First-principles data

Within EAM (force field), Ta2Ag (space group P-3m1) (remark: doubtful: it relaxed to a cell whose proportions differ from the given one's by over 8%) is found to have an average volume per atom of 18.2 A^3/atom. Measurements on InN (P63mc) find a C11 of 225 GPa (film, grazing-incidence inelastic x-ray scattering), a C13 of 108 GPa (film, grazing-incidence inelastic x-ray scattering) and a C33 of 265 GPa (film, grazing-incidence inelastic x-ray scattering). Measurements on unstrained InN (P63mc) find a C12 of 104 GPa (298 K). wurtzite InN (space group P63mc) (+1% uniaxial strain along [0001]) was studied in PBEsol, where its G_VRH equals 54.01 GPa, its Young's modulus (Voigt–Reuss–Hill average) equals 142.6 GPa, its elastic stiffness constant C11 equals 211.4 GPa, its elastic stiffness constant C12 equals 103.5 GPa, its elastic stiffness constant C13 equals 83.87 GPa and its elastic stiffness constant C33 equals 225.2 GPa. TiRhNiAl (space group P4mm) was studied in PBEsol, where its average volume per atom equals 13.2 A^3/atom. Within PET-OMat-S (machine-learned potential), InAuAgSb (space group P3m1) is found to have an elastic stiffness constant C44 of 24.56 GPa and a VRH Poisson's ratio of 0.392.